| Crystal | Symmetry | System | Theory | Remark | Result | expt. |
|---|---|---|---|---|---|---|
| Ca2 Sn1 Te3 | Immm | (010) surface plane, t_film = 9.5 Å | HSE | - | calculated smallest valence-to-conduction band gap at the same k-point 1.834 eV | - |
| S6 Sc5 Y1 | C2/m | (010) surface plane, t_film = 5.5 Å | HISS+SOC | - | work function 2.7 eV | - |
| Au2 Ba3 P4 Zn2 | P-3m1 | Ga at the Zn position, 1 out of 8 | optPBE-vdW | doubtful: it includes the strain energy of another functional's geometry | substitution energy 0.4 eV | - |
| B1 Co2 | I4/mcm | - | vdW-DF2 | - | calculated band gap 0.0 eV | band gap = 0 eV (a metal, no gap) |
| Au1 Rb1 Se1 | Cmcm | (100) surface plane, t_film = 13.5 Å | HSE | - | calculated smallest valence-to-conduction band gap at the same k-point 2.572 eV | - |
| Ba1 Ni1 Sb1 | P213 | - | MS0 | doubtful: it includes the strain energy of another functional's geometry | E_form -0.6 eV/atom | - |
| La4PdSn3 | Pmm2 | neutral Sn-on-La antisite (next to 2 La, 2 Pd and 5 Sn), 32-atom cell | r2SCAN+SOC | - | density of states within about 0.4 eV of the Fermi energy 0.783 states/eV per atom | - |
| Ca1 O4 Ru1 | I41/amd | neutral H in an interstitial position, 48-atom host supercell | GGA-PBEsol | - | net magnetic moment of the simulation cell (spin only) 1 μ_B; largest local spin magnetic moment μ_spin 0.804 μ_B | - |
| Al2 As6 Ga5 P1 | I-4m2 | Sn at the As position (site 2 of 3), 1 out of 12 | r2SCAN+D3(BJ) | doubtful | substitution energy 1.8 eV | - |
| Ba1 Co1 H6 K1 | F-43m | - | GGA-PBEsol | - | a-axis length 7.734 Å | - |
| Hf1 Si8 Ti1 Zr2 | Amm2 | Ta at the Zr position, 1 out of 8 | HSEsol | - | density of states within about 0.4 eV of the Fermi energy 0.227 states/eV per atom | - |
| In1 Mg1 Ni2 | P63/mmc | (10-10) surface plane, t_film = 7.4 Å | r²SCAN | - | work function 4.5 eV | - |
| B1 Cr2 Pt6 | Fm-3m | (111) surface plane, t_film = 9.2 Å | GGA-PBEsol | - | E_surf 1.9 J/m^2 | - |
| Ag1 Cu2 P1 S4 | I-42m | Hg at the Cu position, 1 out of 8 | HSE | - | calculated max. energy gap near E_F 1.847 eV; calculated HOMO-LUMO energy gap ΔE_HL 0.000 eV | - |
| Br1 Cs2 I3 Pb1 | Immm | - | r²SCAN | - | E_form -1.6 eV/atom | - |
| Cd1 O3 Pb1 | R-3 | - | MACE-MPA-0 (machine-learned potential) | - | elastic stiffness coefficient c44 30.05 GPa; Poisson's ratio (Voigt–Reuss–Hill average) 0.350; polycrystalline longitudinal sound velocity 4.449 km/s; transverse wave speed c_T in a polycrystalline solid 2.137 km/s; Debye temperature from elastic wave velocities 293.1 K | - |
| Nb1 S8 Se2 W4 | Cm | 2D form, 1-layer slab | r2SCAN+rVV10 | - | work function 5.8 eV | - |
| In3 La3 Zn8 | C2/m | neutral La on the In site (8-fold site), relative to the pure elements, supercell of 28 atoms | GGA-PBEsol | - | E_f 0.8 eV | - |
| Ge4 Sn1 Sr2 Zn3 | P-4m2 | - | GGA-PBEsol | - | density of states within about 0.4 eV of the Fermi energy 0.233 states/eV per atom | - |
| NaBH4 | P42/nmc | (001) surface, 11.6 Å film | WC | - | calculated smallest valence-to-conduction band gap at the same k-point 5.893 eV | - |
| F1 O2 Ta1 | Ima2 | Mo at the Ta position, 1 out of 8 | HSE | - | calculated max. energy gap near E_F 1.796 eV; calculated HOMO-LUMO energy gap ΔE_HL 1.453 eV; largest local spin magnetic moment μ_spin 0.784 μ_B | undoped F1 O2 Ta1 (perovskite-type with empty A site, Pm-3m): band gap = 4.1 eV (powder, diffuse reflectance) |
| Cs3Au2Br | P4/mmm | - | r²SCAN | - | average volume per atom 40 Å³/atom | - |
| Ga5 P4 Sb1 | I-4 | - | PET-OMAD-S+D3(BJ) (machine-learned potential) | - | elastic stiffness coefficient c44 56.30 GPa; Poisson's ratio (Voigt–Reuss–Hill average) 0.266; calculated Vickers hardness (empirical relation) 6.425 GPa; polycrystalline longitudinal sound velocity 5.308 km/s; transverse wave speed c_T in a polycrystalline solid 2.998 km/s; Debye temperature from elastic wave velocities 360.7 K | - |
| Cs2Cd2SnTe4 | C2/m | (010) surface, 4.6 Å film | MS-PBEl | - | CBM depth below vacuum 2.7 eV | - |
| Ga2 O4 Sn1 | Ama2 | - | PBE0 | - | calculated max. energy gap near E_F 4.867 eV; calculated HOMO-LUMO energy gap ΔE_HL 4.867 eV | - |
| Br6 Ge2 Pb1 | C2/m | - | HISS | doubtful | harmonic mean of the directional hole effective masses 1.030 m_0 | - |
| Cu1 O1 P1 Th1 | P4/nmm | (100) surface plane, t_film = 3.9 Å | r²SCAN | - | IP 3.9 eV | - |
| MgRhZn | I4/mmm | (001) surface, 6.8 Å film | HSE | doubtful | density of states within about 0.2 eV of the Fermi energy 0.128 states/eV per atom | - |
| CuAg3Sn2S4Se2 | P1 | - | GGA-PBEsol | - | E_form -0.2 eV/atom | - |
| Bi2 Cu2 Ge1 Hf2 Si1 | P-4m2 | - | r²SCAN | - | density of states within about 0.4 eV of the Fermi energy 0.265 states/eV per atom | - |
| Pd6 Sn1 Te2 | Cm | Ti at the Sn position, 1 out of 4 | GGA-PBEsol | - | substitution energy -0.6 eV | - |
| Sn5As4P | I4/mmm | (110) surface, 11.3 Å film | HSE | - | calculated band gap 0.0 eV | - |